Experiment gives As1 S1 U1 (P4/nmm) an ordered moment of 1.24 μB (for U, 4 K, neutron powder diffraction). Calculations on tetragonal As1 S1 U1 (space group P4/nmm, #129) with HSE yield a density of states within about 0.2 eV of the Fermi energy of 0.319 states/eV per atom, a near-E_F spin polarization of 49.44 % and a largest single-site spin moment (m_max) of 2.285 μB.

With r²SCAN+D3(BJ), we obtain for an ultrathin sheet of monoclinic Pt1 S2 Se2 Sn1 (space group Cm, #8) (1L) (remark: doubtful) an E_vac − E_VBM of 5.70 eV.

With TASK, we obtain for triclinic Ag2 Ba1 S1 Si1 Te3 (space group P1, #1) a calculated widest gap in the density of states around E_F of 1.302 eV and a calculated electronic gap between occupied and empty levels of 1.302 eV.

Calculations on Pt3AuZn4 (space group P4/mmm) with r²SCAN+SOC yield a density of states within about 0.2 eV of the Fermi energy of 0.239 states/eV per atom.